{"formula": "ZrNb13N", "sg": "P4/mmm", "xc": "a learned potential, on a structure that the potential relaxed and DFT didn't", "V_MLIP (MLIP-relaxed geometry, not DFT-relaxed) [Å^3/atom]": 17.18, "energy of formation ΔEf from a machine-learned interatomic potential at the geometry optimized with that potential rather than DFT [eV atom⁻¹]": -0.239, "MLP-predicted formation energy with respect to competing phases for a structure relaxed by the MLP only, without DFT [meV per atom]": 15}
{"formula": "ZnSn2Cl6", "sg": "P-31m", "xc": "a learned potential, on a structure that the potential relaxed and DFT didn't", "V_MLIP (MLIP-relaxed geometry, not DFT-relaxed) [Å^3/atom]": 26.86, "energy of formation ΔEf from a machine-learned interatomic potential at the geometry optimized with that potential rather than DFT [eV atom⁻¹]": -1.158, "MLP-predicted formation energy with respect to competing phases for a structure relaxed by the MLP only, without DFT [meV per atom]": 99}
{"formula": "MoRe4B3", "sg": "Cmcm", "xc": "a learned potential, on a structure that the potential relaxed and DFT didn't", "V_MLIP (MLIP-relaxed geometry, not DFT-relaxed) [Å^3/atom]": 11.22, "energy of formation ΔEf from a machine-learned interatomic potential at the geometry optimized with that potential rather than DFT [eV atom⁻¹]": -0.221, "MLP-predicted formation energy with respect to competing phases for a structure relaxed by the MLP only, without DFT [meV per atom]": 75}
{"formula": "Ba3Pb4Zr2O7S4", "sg": "I4/mmm", "xc": "a learned potential, on a structure that the potential relaxed and DFT didn't", "V_MLIP (MLIP-relaxed geometry, not DFT-relaxed) [Å^3/atom]": 19.87, "energy of formation ΔEf from a machine-learned interatomic potential at the geometry optimized with that potential rather than DFT [eV atom⁻¹]": -2.321, "MLP-predicted formation energy with respect to competing phases for a structure relaxed by the MLP only, without DFT [meV per atom]": 54}
{"formula": "Be2B", "sg": "P42/mnm", "xc": "a learned potential, on a structure that the potential relaxed and DFT didn't", "V_MLIP (MLIP-relaxed geometry, not DFT-relaxed) [Å^3/atom]": 8.81, "energy of formation ΔEf from a machine-learned interatomic potential at the geometry optimized with that potential rather than DFT [eV atom⁻¹]": 0.300, "MLP-predicted formation energy with respect to competing phases for a structure relaxed by the MLP only, without DFT [meV per atom]": 349, "measured": "Be2B (Fm-3m): volume = 8.49 Å³/atom (diffraction), formation enthalpy = -16.7 kcal/mol (298 K)"}
{"formula": "DyBiO3", "sg": "R3c", "xc": "a learned potential, on a structure that the potential relaxed and DFT didn't", "V_MLIP (MLIP-relaxed geometry, not DFT-relaxed) [Å^3/atom]": 16.01, "energy of formation ΔEf from a machine-learned interatomic potential at the geometry optimized with that potential rather than DFT [eV atom⁻¹]": -2.516, "MLP-predicted formation energy with respect to competing phases for a structure relaxed by the MLP only, without DFT [meV per atom]": 21}
{"formula": "RbHfZr2As2Te2", "sg": "R-3m", "xc": "a learned potential, on a structure that the potential relaxed and DFT didn't", "V_MLIP (MLIP-relaxed geometry, not DFT-relaxed) [Å^3/atom]": 25.25, "energy of formation ΔEf from a machine-learned interatomic potential at the geometry optimized with that potential rather than DFT [eV atom⁻¹]": -1.164, "MLP-predicted formation energy with respect to competing phases for a structure relaxed by the MLP only, without DFT [meV per atom]": 45}
{"formula": "Li4Bi2O", "sg": "Cmmm", "xc": "a learned potential, on a structure that the potential relaxed and DFT didn't", "V_MLIP (MLIP-relaxed geometry, not DFT-relaxed) [Å^3/atom]": 17.01, "energy of formation ΔEf from a machine-learned interatomic potential at the geometry optimized with that potential rather than DFT [eV atom⁻¹]": -1.096, "MLP-predicted formation energy with respect to competing phases for a structure relaxed by the MLP only, without DFT [meV per atom]": 49}
{"formula": "Fe5CoB2", "sg": "Amm2", "xc": "a learned potential, on a structure that the potential relaxed and DFT didn't", "V_MLIP (MLIP-relaxed geometry, not DFT-relaxed) [Å^3/atom]": 9.86, "energy of formation ΔEf from a machine-learned interatomic potential at the geometry optimized with that potential rather than DFT [eV atom⁻¹]": -0.156, "MLP-predicted formation energy with respect to competing phases for a structure relaxed by the MLP only, without DFT [meV per atom]": 45}
{"formula": "Ba3In2Te4", "sg": "P-3m1", "xc": "a learned potential, on a structure that the potential relaxed and DFT didn't", "V_MLIP (MLIP-relaxed geometry, not DFT-relaxed) [Å^3/atom]": 38.52, "energy of formation ΔEf from a machine-learned interatomic potential at the geometry optimized with that potential rather than DFT [eV atom⁻¹]": -1.446, "MLP-predicted formation energy with respect to competing phases for a structure relaxed by the MLP only, without DFT [meV per atom]": 42}
{"formula": "Rb2NiO3", "sg": "Cmcm", "xc": "a learned potential, on a structure that the potential relaxed and DFT didn't", "V_MLIP (MLIP-relaxed geometry, not DFT-relaxed) [Å^3/atom]": 16.11, "energy of formation ΔEf from a machine-learned interatomic potential at the geometry optimized with that potential rather than DFT [eV atom⁻¹]": -1.208, "MLP-predicted formation energy with respect to competing phases for a structure relaxed by the MLP only, without DFT [meV per atom]": 77}
{"formula": "FeBeB", "sg": "Cmcm", "xc": "a learned potential, on a structure that the potential relaxed and DFT didn't", "V_MLIP (MLIP-relaxed geometry, not DFT-relaxed) [Å^3/atom]": 7.85, "energy of formation ΔEf from a machine-learned interatomic potential at the geometry optimized with that potential rather than DFT [eV atom⁻¹]": -0.235, "MLP-predicted formation energy with respect to competing phases for a structure relaxed by the MLP only, without DFT [meV per atom]": 37}